Hf5SnSe12 (F222, no. 22) by r2SCAN => cell volume per atom 26.3 A^3/atom
CaY2P (R-3m) by TPSS => cell volume per atom 31.5 A^3/atom
RbNaZn2As2 (P4mm, no. 99) by PET-OMAD-S (machine-learned potential) => cell volume per atom 23.9 A^3/atom
InGaSb2O8 (P-1) by PBEsol => cell volume per atom 11.6 A^3/atom
SrZrSi2O7 (C2, no. 5) by MACE-MPA-0 (machine-learned potential) => cell volume per atom 13.4 A^3/atom [expt.: SrZrSi2O7 (P21/c): volume = 13.28 Å³/atom (295 K, diffraction)]
LiZnN (F-43m), -0.5% uniaxial strain along [111] by PET-OMat-S+D3(BJ) (machine-learned potential) => cell volume per atom 9.5 A^3/atom [expt.: unstrained LiZnN (F-43m): volume = 9.67 Å³/atom (diffraction)]
Sr2HfS4 (Pbam, no. 55) by r2SCAN => cell volume per atom 25.0 A^3/atom
NiZn3 (I4/mmm, no. 139) by r2SCAN+rVV10 => cell volume per atom 12.4 A^3/atom
BeZnSe2 (R3m, no. 160) by HSE06 => cell volume per atom 20.1 A^3/atom
CdZn2S3 (I-4m2, no. 119), (001) in-plane biaxial strain of +2.25% by r2SCAN => cell volume per atom 21.7 A^3/atom
FeSi-type rhenium monosilicide by PBEsol => cell volume per atom 13.5 A^3/atom [expt.: volume = 13.61 Å³/atom (diffraction)]
FeMn4 (I4/m), at 4 GPa by PBEsol => cell volume per atom 10.4 A^3/atom
α-titanium by GFN1-xTB (tight binding) => cell volume per atom 18.2 A^3/atom [expt.: volume = 17.64 Å³/atom (diffraction)]
AcCuTeO6 (P312, no. 149) by r2SCAN => cell volume per atom 13.9 A^3/atom
In4Sb3Bi (P-43m, no. 215), (001) in-plane biaxial strain of +3% by r2SCAN => cell volume per atom 37.0 A^3/atom
CaCu2Si (R-3m, no. 166) by optB86b-vdW => cell volume per atom 17.7 A^3/atom
CaRhAl4Si2 (P4/mmm, no. 123) by r2SCAN => cell volume per atom 17.8 A^3/atom
Ti4AsN2S (P-6m2) by PBEsol => cell volume per atom 12.1 A^3/atom
Cu3N (Pm-3m) by PBEsol+U => cell volume per atom 13.8 A^3/atom [expt.: volume = 13.87 Å³/atom (diffraction)]
indium(I) sulfide (P-3m1, no. 164) by PET-MAD-S 1.6 (machine-learned potential) => cell volume per atom 26.1 A^3/atom
Ti2Ru3Al (Cmmm) by SevenNet-l3i5 (machine-learned potential) => cell volume per atom 14.3 A^3/atom
2H-SiC (P63mc), +0.8% biaxial strain in the (11-20) plane by PET-MAD-S 1.6 (machine-learned potential) => cell volume per atom 10.5 A^3/atom [expt.: unstrained SiC (P63mc): volume = 10.34 Å³/atom (diffraction)]
GaSnSb (P-3m1, no. 164) by r2SCAN => cell volume per atom 31.3 A^3/atom
MgCdHg3S5 (R3m), -3% biaxial strain in the (10-10) plane by BEEF-vdW => cell volume per atom 25.8 A^3/atom
CsRb4ICl4 (Imm2, no. 44) by r2SCAN+D3(BJ)-ATM => cell volume per atom 39.6 A^3/atom
CaTi2O5 (C2, no. 5) by PBEsol => cell volume per atom 11.7 A^3/atom
Ta2Nb2Pt (Cm, no. 8) by HISS => cell volume per atom 17.2 A^3/atom
LiNbO3-type zinc metagermanate (R3c, no. 161), under uniaxial strain of +1% in the [11-20] direction by LDA => cell volume per atom 9.3 A^3/atom
Ge3C (R-3m), +0.8% biaxial strain in the (0001) plane by LDA => cell volume per atom 16.6 A^3/atom
PdCo2InSb (P3m1, no. 156) by HSE06 => cell volume per atom 16.1 A^3/atom
Ba2Mg3Si (R-3m, no. 166) by HSE06 => cell volume per atom 29.6 A^3/atom
ZrTi3Au4 (P4mm, no. 99) by PET-MAD-S 1.6 (machine-learned potential) => cell volume per atom 17.7 A^3/atom